Calculations on rhombohedral Bi2FeGaO6 (space group No. 146) with r2SCAN+U, at 300 K with vibrations yield a r2SCAN+U volume at 300 K including vibrational effects of 12.52 Å^3/atom.
In experiments on Li2NiO2 (Immm), the volume is 9.39 Å³/atom (diffraction). Calculations on 1T-Li2NiO2 with r2SCAN+U, at 300 K with vibrations yield a r2SCAN+U volume at 300 K including vibrational effects of 8.50 Å^3/atom.